Task: estimate the HSE06 hybrid DFT result for ordered Na0.5Li0.5InTe2 (I-4).
Answer: calculated band gap 2.19 eV

Task: estimate the r2SCANh result for SrSnF6 (strontium tin fluoride) (P312) (+1.8% shear strain between [11-20] and [1-100]).
Answer: calculated band gap 7.69 eV

Q: What does GGA-PBEsol give for Ca3In6BiSb2 (C2/m)?
A: The calculated band gap is 0.00 eV.

Q: What does HSE06 hybrid DFT give for In2GaAsSb2 (P3m1) (-1.5% biaxial strain in the (0001) plane)?
A: The calculated band gap is 0.00 eV.

Task: estimate the HSE06 hybrid DFT result for ordered Ga0.5Al0.5As0.5Sb0.5 (R3m) (+3% shear strain between [11-20] and [0001]).
Answer: calculated band gap 0.46 eV

Q: What does r2SCAN meta-GGA give for fluorite cadmium difluoride (Fm-3m)?
A: The calculated band gap is 3.72 eV.
In the lab, it shows a band gap of 8.0 eV (approximate value).

Q: What does r2SCAN+rVV10 give for intermetallic LaPdCu2 (R3m)?
A: The calculated band gap is 0.00 eV.

Task: estimate the HSE06+D3(BJ) result for 1T-niobium(IV) telluride (+2.25% uniaxial strain along [11-20]).
Answer: calculated band gap 0.00 eV
Experimentally, unstrained NbTe2 (C2/m) has a band gap of 0 eV (a metal, no gap).

Q: What does optB86b-vdW give for Zr2Ga (I4/mmm)?
A: The calculated band gap is 0.00 eV.
Experiment gives Zr2Ga (C16, I4/mcm) a band gap of 0 eV (a metal, no gap).

Task: estimate the r2SCAN meta-GGA result for RbLiZnSe2 (rubidium lithium zinc selenide) (I-4m2).
Answer: calculated band gap 2.46 eV

Task: estimate the HSE06 hybrid DFT result for ordered Zn0.5Hg0.5InF5 (P-1).
Answer: calculated band gap 4.24 eV

Task: estimate the GGA-PBEsol result for intermetallic MnRh (Pm-3m) (+0.8% biaxial strain in the (110) plane).
Answer: calculated band gap 0.00 eV

Q: What does HSE06 hybrid DFT give for LiCuAl2Te4 (I-4)?
A: The calculated band gap is 2.57 eV.

Q: What does HSE12s give for HfSH2 (R3m)?
A: The calculated band gap is 1.05 eV.

Q: What does HSE06 hybrid DFT give for In6AlAs6Sb (R3m) (on the lattice of In6AlP6Sb)?
A: The calculated band gap is 0.27 eV.

Task: estimate the HISS result for intermetallic CaAg2La (Fm-3m) (on the lattice of CaMg2La).
Answer: calculated band gap 0.00 eV

Q: What does HSE06 hybrid DFT give for Sc2CS (R3m) (-1% biaxial strain in the (0001) plane)?
A: The calculated band gap is 0.86 eV.

Task: estimate the DSH result for Na2CdSnSeS3 (P1).
Answer: calculated band gap 3.68 eV

Task: estimate the OFR2 result for RbCsCaH4 (rubidium cesium calcium hydride) (I4mm).
Answer: calculated band gap 3.28 eV

Task: estimate the HSE06 hybrid DFT result for Cu2ZnCl4 (P-42m).
Answer: calculated band gap 3.12 eV

Q: What does HSE06 hybrid DFT give for Cu3Zn2Sb (copper zinc antimonide) (P-3m1)?
A: The calculated band gap is 0.00 eV.

Q: What does HSE12s give for intermetallic HfZrNiGa3 (R3m)?
A: The calculated band gap is 0.00 eV.

Task: estimate the rev-vdW-DF2 result for SrLi2GeS2Se2 (C2) (-1% biaxial strain in the (001) plane).
Answer: calculated band gap 1.62 eV

Q: What does HSE06 hybrid DFT give for intermetallic RhPdZnAl (P4mm) (at 6 GPa)?
A: The calculated band gap is 0.00 eV.